DFT results

When cubanite (CuFe2S3) is calculated with DFT-r2SCAN, the second-order elastic constant C33 is 110 GPa, the second-order elastic constant C44 is 25.9 GPa and the second-order elastic constant C66 is 19.1 GPa.
When orthorhombic TiPd martensite is calculated with revPBE, the mean atomic volume is 16.0 Å³/atom. In experiments on TiPd (Pm-3m), the volume is 16.08 Å³/atom (diffraction).
We ran vdW-DF2 on CsCuZrS3 (space group Cmcm, No. 63) and found that its computed bandgap is 0.76 eV. As measured, it has a band gap of 1.42 eV (diffuse reflectance).
We ran DFT-r2SCAN on perovskite barium metastannate and found that its Debye temperature is 518 K. As measured, it has a Debye temperature of 522 K (cubic, ceramic, from elastic constants).
When trithorium tetranitride (Th3N4) (space group R-3m, No. 166) is calculated with revTPSS, the mean atomic volume is 16.8 Å³/atom. In the lab, it shows a volume of 16.94 Å³/atom (diffraction).
We ran PET-OMATPES (a learned potential that was trained on r2SCAN), at its own relaxed structure and not DFT's on antifluorite disodium telluride and found that its formation energy is -1.14 eV/atom. Experimentally, it has a formation enthalpy of -349.4 kJ/mol (298 K).
When Ni3Sn4 (space group C2/m, No. 12) is calculated with HSE06+D3, the lattice parameter a is 12.044 Å, the lattice parameter b is 3.906 Å, the c lattice constant is 5.166 Å and the crystallographic angle β is 105.00 °. As measured, it has a = 12.214, b = 4.06, c = 5.219 Å (diffraction, on the paper's own axes).
When cubic perovskite barium zirconium oxide is calculated with LAK (remark: without LO-TO splitting), the highest-frequency Γ mode without LO–TO splitting is 479 cm-1. Experiment gives it a highest zone-centre phonon of 516 cm⁻¹ (cubic perovskite, single crystal, infrared reflectivity with Kramers-Kronig analysis).
When orthorhombic lithium gallium diselenide (r2SCAN-optimized structure) is calculated with an optimally tuned hybrid with spin-orbit coupling, the computed bandgap is 3.76 eV. In experiments on it, the band gap is 3.66 eV (at 80 K, from the optical absorption edge, on a single crystal).
When Bi2Mo2O9 (space group P21/c, No. 14) is calculated with RPBE, the NAC-corrected ω_max at Γ is 917 cm-1.
When CuAu-I-type platinum manganese is calculated with optB88-vdW, the formation energy is -0.48 eV/atom.
We ran r2SCAN+rVV10 on BaHo2ZnO5 (space group Pnma, No. 62) and found that its lattice parameter a is 12.225 Å, its lattice parameter b is 5.664 Å and its c lattice constant is 6.994 Å. Experimentally, BaHo2ZnO5 (Pnma) has a = 7.071, b = 12.342, c = 5.712 Å (orthorhombic green phase (BaY2CuO5 type), (Pbnm setting, x-ray powder Rietveld refinement, on the paper's own axes).